Computed values

## tetragonal BCuS₂ (I4̄2d, tetragonal)
HISS results
computed widest band gap in the vicinity of the Fermi level: 3.205 eV
computed occupied-unoccupied gap: 3.205 eV
measured: band gap = 3.61 eV (powder, UV-Vis diffuse reflectance)

## tetragonal AgHg₂InSe₄ (I4̄2m, tetragonal), neutral Se interstitial, 32 atoms per supercell
HISS results
computed widest band gap in the vicinity of the Fermi level: 0.953 eV
computed occupied-unoccupied gap: 0.953 eV

## orthorhombic BFS (Amm2, orthorhombic), Br substituting for S, 1-in-8 replacement
HSE06+D3(BJ) results
remark: doubtful: a missing or small moment may come from starting with too little spin, or none
computed widest band gap in the vicinity of the Fermi level: 3.456 eV
total spin moment m_s of the cell: 0.001 μB
maximum local spin moment: 0.002 μB

## rhombohedral Ba₂BiO₆Ta, Sb substituting for Bi, 1-in-4 replacement
DFT-HSE06 results
computed widest band gap in the vicinity of the Fermi level: 3.445 eV
computed occupied-unoccupied gap: 3.445 eV
measured: Ba2BiO6Ta (R-3): band gap = 3.2 eV (film, 40 nm, optical absorption)

## monoclinic Cl₂Ni₃O₁₀Se₄ (C2/m, monoclinic)
DFT-PBEsol results
remark: not the ground state
computed widest band gap in the vicinity of the Fermi level: 0.943 eV
computed occupied-unoccupied gap: 0.943 eV

## rhombohedral Al₁₀MgO₁₆ (R3m, rhombohedral)
WC results
computed widest band gap in the vicinity of the Fermi level: 4.662 eV
computed occupied-unoccupied gap: 4.662 eV

## rock-salt GaN (Fm3̄m, cubic)
DFT-HSE06 results
computed widest band gap in the vicinity of the Fermi level: 1.943 eV
computed occupied-unoccupied gap: 1.943 eV
measured: GaN (2H, P63mc): band gap = 3.4 eV

## tetragonal MgS₂Zn (P4̄m2, tetragonal), Ga substituting for Zn, 1-in-8 replacement
DD-r2SCANH results
computed widest band gap in the vicinity of the Fermi level: 2.786 eV
computed occupied-unoccupied gap: 1.135 eV
total spin moment m_s of the cell: 1 μB
maximum local spin moment: 0.287 μB